DFT results

Sc2S3 (C2/m) | r2SCAN | electronic part of the relative permittivity at the r²SCAN level 7.14
orthorhombic PbZrS3 (Pnma) | r2SCAN | electronic part of the relative permittivity at the r²SCAN level 10.87
As4Te3S3 (P21) | r2SCAN | electronic part of the relative permittivity at the r²SCAN level 10.67
monoclinic Li2SeI6 (C2/m) | r2SCAN | electronic part of the relative permittivity at the r²SCAN level 7.30
orthorhombic NaTaS3 (Pnma) | r2SCAN | electronic part of the relative permittivity at the r²SCAN level 18.97
orthorhombic Rb2NaAs (Cmcm) | r2SCAN | electronic part of the relative permittivity at the r²SCAN level 7.01
LiOH (P4/nmm) | r2SCAN | electronic part of the relative permittivity at the r²SCAN level 2.19
defect chalcopyrite mercury indium selenide | r2SCAN | electronic part of the relative permittivity at the r²SCAN level 7.53
tetragonal CsBa2SnS4Cl (I4/mcm) | r2SCAN | electronic part of the relative permittivity at the r²SCAN level 4.28
monoclinic CdSb2O4 (C2/m) | r2SCAN | electronic part of the relative permittivity at the r²SCAN level 4.86
ZrTi2S6 (P-31m) | r2SCAN | electronic part of the relative permittivity at the r²SCAN level 11.27
hexagonal La2O2S (P-3m1) | r2SCAN | electronic part of the relative permittivity at the r²SCAN level 4.87 [expt.: electronic permittivity = 4.67]
rhombohedral La2BePdO6 (R-3) | r2SCAN | electronic part of the relative permittivity at the r²SCAN level 6.61
orthorhombic tin monoselenide (Pnma) | r2SCAN | electronic part of the relative permittivity at the r²SCAN level 15.09 [expt.: electronic permittivity = 16 (single crystal, along c, 295 K, far-infrared reflectance)]
NaSn2Br5 (C2/c) | r2SCAN | electronic part of the relative permittivity at the r²SCAN level 4.83
hexagonal potassium fluorogermanate (P6_3mc) | r2SCAN | electronic part of the relative permittivity at the r²SCAN level 1.99
Ba2B3S6Br (P-1) | r2SCAN | electronic part of the relative permittivity at the r²SCAN level 3.84
HgZnCl4 (I-4) | r2SCAN | electronic part of the relative permittivity at the r²SCAN level 3.34
orthorhombic ZnZrNI3 (Pmmn) | r2SCAN | electronic part of the relative permittivity at the r²SCAN level 5.03
orthorhombic strontium tetraborate (Pmn2_1) | r2SCAN | electronic part of the relative permittivity at the r²SCAN level 3.03
perovskite lanthanum tungsten nitride | r2SCAN | electronic part of the relative permittivity at the r²SCAN level 11.52
InAlN2 (Pmc21) | r2SCAN | electronic part of the relative permittivity at the r²SCAN level 5.50
tetragonal BeV2O6 (I-42d) | r2SCAN | electronic part of the relative permittivity at the r²SCAN level 3.24
trigonal BiTiSbO6 (P312) | r2SCAN | electronic part of the relative permittivity at the r²SCAN level 5.41